Calculated properties

Ga3PAs2 in Imm2, no. 44, (010) facet, 6.0 Å thick film by DFT-r2SCAN → ionization energy 5.48 eV
YScAl2N4 in R-3m, (11-20) surface, 4.7 Å film by DFT-PBE → ionization energy 3.50 eV
monoclinic InSe, nanosheet, 1L by PBEsol+D3 → ionization energy 5.47 eV
InGaS2 in Pmn21, (100) surface, 7.5 Å film by rev-vdW-DF2 → ionization energy 5.88 eV
alpha-SnO in P4/nmm, sheet, 3 layers by DFT (LDA) → ionization energy 4.32 eV; vs lab value: SnO (P4/nmm): ionisation energy 4.65 eV (film, p-type, measured in air, photoelectron spectroscopy in air)
GaAl2As3 in I-4m2, no. 119, (100) facet, 8.1 Å thick film by HSE06@PBE → ionization energy 5.63 eV
TiGeO4 in Cmmm, (010) surface, 9.6 Å film by DFT-HSE06 → ionization energy 8.53 eV
2H-Si, (0001) facet, H-terminated 6.3 Å slab by HSE06@PBE → ionization energy 5.10 eV
GaS in R-3m, no. 166, nanosheet, 4L by DFT (LDA) → ionization energy 5.73 eV; vs lab value: GaS (P63/mmc): ionisation energy 6.5 eV (ultraviolet photoemission in ultrahigh vacuum)
ordered WSe0.25S1.75 in R3m, no. 160, nanosheet, 1L by rev-vdW-DF2 (remark: doubtful) → ionization energy 5.71 eV
zinc-blende CdO, (110) facet, 7.3 Å thick film by DFT-PBE → ionization energy 5.73 eV
GeAsSe, sheet by DFT-PBEsol → ionization energy 5.69 eV
Mg2ZnSTe2 in P3m1, no. 156, (11-20) facet, 6.5 Å thick film by DFT-PBE → ionization energy 5.66 eV
SnSiGe in Cm, no. 8, (010) facet, H-terminated 6.3 Å slab by DFT-PBE → ionization energy 4.76 eV
BiSbSeTe2, nanosheet by DFT-HSE06 → ionization energy 5.50 eV
ordered Ga0.5Al0.5N in P3m1, no. 156, (11-20) facet, 9.5 Å thick film by RPBE → ionization energy 5.67 eV